C5H16N2O10Te2V2 (P-1): calculated and measured properties

### Volume
| source | value | notes |
|---|---|---|
| r2SCAN+U+rVV10 | 10.05 Å³/atom | calculated |
| experiment | 10.32 Å³/atom | 100 K, diffraction |